DFT results

Q: What does HSE06@PBE give for a hafnium germanate(100) slab (No. 65) (9.8 Å slab)?
A: The calculated VBM–CBM gap is 2.19 eV.

Task: estimate the GGA-PBE result for LiAg$_3$Se$_2$ (No. 12).
Answer: calculated VBM–CBM gap 0.00 eV

Task: estimate the HSE result for a PdSeS(100) slab (No. 29) (8.7 Å slab) (remark: doubtful: the k-points may have missed a band edge, or a crossing of bands).
Answer: calculated VBM–CBM gap 0.27 eV
Experiment gives bulk PdSeS (PdS2 type) a band gap of 0.65 eV.

Q: What does rSCAN give for rock salt lutetium mononitride?
A: The calculated VBM–CBM gap is 0.60 eV.
Measurements on it find a band gap of 1.55 eV (rock-salt).

Task: estimate the HSE result for MgCd3O4 (Amm2).
Answer: calculated VBM–CBM gap 1.71 eV

Task: estimate the PBEsol+D3(BJ) result for Ga5P3As2 (R3m).
Answer: calculated VBM–CBM gap 0.79 eV
In the lab, GaAs0.4P0.6 (alloy, F-43m) shows a band gap of 2.1 eV (300 K).

Task: estimate the GGA-PBE result for a SrTe$_2$(001) slab (No. 205) (15.9 Å slab).
Answer: calculated VBM–CBM gap 1.53 eV

Q: What does optB88-vdW give for a Zr$_2$NbN$_3$(10$\bar{1}$0) slab (No. 164) (5.5 Å slab)?
A: The calculated VBM–CBM gap is 0.00 eV.

Q: What does HSEsol give for NaAuTe (P63/mmc)?
A: The calculated VBM–CBM gap is 0.00 eV.

Q: What does HSE06@PBE give for Al$_2$TaNbO$_8$ (No. 65)?
A: The calculated VBM–CBM gap is 3.55 eV.

Task: estimate the HSE06@PBE result for an ultrathin sheet of 3R-molybdenum(IV) selenide (4 ML).
Answer: calculated VBM–CBM gap 1.27 eV
In experiments on MoSe2 (3-layer polytype, R3m), the optical gap is 1.4 eV (nanostructure, 2 layers, 4 K, photoluminescence).

Task: estimate the r2SCANh result for TiPtPb (F-43m).
Answer: calculated VBM–CBM gap 1.32 eV